Simulation summary

Formula, Space group, System, Method, Remark, Result, experiment
GaInO3, #155, uniaxially strained by -0.75% along [0001], DFT-PBEsol, -, strain energy 0.452 meV/atom; stress along the uniaxial loading direction (positive for tension) -1.476 GPa, -
Ti4Fe2O, #12, -, DFT-PBE, doubtful; without LO-TO splitting, maximum zone-center phonon frequency (no LO-TO splitting) 603 cm⁻¹, -
Ti3Cr2Fe2B3, #166, -, DFT-PBE, -, highest spin magnetic moment among all atomic sites 2.370 Bohr magnetons, -
HfO2, Pca21, +3% shear strain between [100] and [010], LAK, -, effective mass of electrons 1.98 m_e, -
PbSrTi2O6, #99, -, PBE+U, doubtful, effective mass of electrons 0.72 m_e, -
VSnPtSe6, #156, uniaxially strained by +1% along [11-20], rev-vdW-DF2, -, unit-cell parameter a 3.718 Å; length of lattice vector c 16.86 Å; crystallographic density Dx 6.852 g/cc; average nearest-neighbor distance 2.594 Å; shortest center-to-vertex distance in the V coordination polyhedron 2.550 Å; maximum first-shell bond length around vanadium 2.580 Å, -
HfTaSi2, #166, -, DFT-PBE, -, "near-Fermi-level density of states (DOS, window half-width ≈ 0.2 eV) 0.542 states/eV per atom; mean carrier speed at the Fermi energy 4.713 10⁵ m/s", -
SmTe, #225, -, DFT-PBE, -, highest spin magnetic moment among all atomic sites 5.718 Bohr magnetons, -
rutile (TiO2), -, -, HSEsol, -, theoretical band-gap energy 3.28 eV, "band gap = 3.03 eV (rutile, direct forbidden)"
Mn2PCl, #156, ferromagnetic order, revPBE, -, net spin moment 1.55 μ_B/atom, -
YScIn2N4, #47, uniaxially strained by +1% along [001], DFT-PBEsol, -, theoretical band-gap energy 0.00 eV, -
WSeTe, -, "two-dimensional crystal, uniaxial strain of +6% parallel to the shortest primitive vector", DFT-r2SCAN, -, electron work function 5.01 eV, -
ScAlN2, #123, (100)-plane biaxial strain: +0.8%, PET-OMAD-S+D3(BJ) (machine-learned potential), -, strain energy 2.007 meV/atom; mean in-plane normal stress in the tension-positive convention 4.127 GPa, -
GeCO4, F-43m, -, DFT-r2SCAN, without LO-TO splitting, maximum zone-center phonon frequency (no LO-TO splitting) 1268 cm⁻¹, -
Al2InGaO6, #146, constrained to the Sc2InGaO6 lattice, DFT-PBE, -, theoretical smallest direct gap 1.719 eV, -
TiSn2S6, P-3m1, -, PET-OMat-S+D3(BJ) (machine-learned potential), -, volume 21.4 Å3/atom, -
Cd4S3Se, P3m1, -, PBE+D3(BJ), -, effective mass of electrons 0.11 m_e, -
Ti2SSe3, -, two-dimensional crystal, DFT-PBEsol, -, formation enthalpy -1.18 eV per atom, -
4H-Ag, #194, uniaxially strained by -0.75% along [1-100], EAM (force field), -, volume 17.0 Å3/atom, unstrained Ag (P63/mmc): volume = 18.04 Å³/atom (diffraction)
Ge2ZrTiO6, #107, -, DFT-PBEsol, -, volume 13.2 Å3/atom, -
gray selenium (Se), -, -, DFT-PBEsol, -, bulk modulus B 29 GPa, "bulk modulus = 9.1 GPa (hexagonal, 298 K)"
ScGaMgO4, R3m, -, LAK, -, theoretical band-gap energy 4.15 eV, -
Mo2S3Se, P-3m1, +2% biaxial strain in the (0001) plane, GFN1-xTB (tight binding), doubtful: it relaxed to a cell whose proportions differ from the given one's by over 8%, volume 19.1 Å3/atom, -
alpha-GeTe, R3m, at 2 GPa, LDA (VWN), -, theoretical band-gap energy 0.46 eV, "GeTe (distorted rock salt, R3m) at ambient pressure: band gap = 0.6 eV"
MgAgZn2, Fm-3m, -, PET-OMat-S (machine-learned potential), -, volume 16.7 Å3/atom, -
Sn2CSi5, Cmm2, -1.5% uniaxial strain along [010], DFT-r2SCAN, -, strain energy 2.174 meV/atom; stress along the uniaxial loading direction (positive for tension) -2.218 GPa, -
SrLaFeO4, #63, -, PET-OMat-S (machine-learned potential), -, volume 14.0 Å3/atom, -
Gd2PrRu, #62, -, PBE+U, -, unit-cell parameter a 7.390 Å; lattice constant b 9.566 Å; length of lattice vector c 6.458 Å, -
Ga2BAs3, P3m1, at 1.5 GPa, DFT-HSE06, -, theoretical smallest direct gap 0.886 eV, -
Ba3SrCo4O12, #6, NM calculation, DFT-PBEsol, -, unit-cell parameter a 4.723 Å; lattice constant b 5.539 Å; length of lattice vector c 9.552 Å; crystallographic density Dx 6.164 g/cc; average nearest-neighbor distance 2.029 Å, -
HgZnC2O6, #148, -, MACE-MPA-0 (machine-learned potential), -, lowest zone-center optical phonon frequency (negative if imaginary) 89.73 cm⁻¹, -
Ag3In3N2Bi2, P4mm, -, DFT-PBE, -, formation enthalpy 0.39 eV per atom, -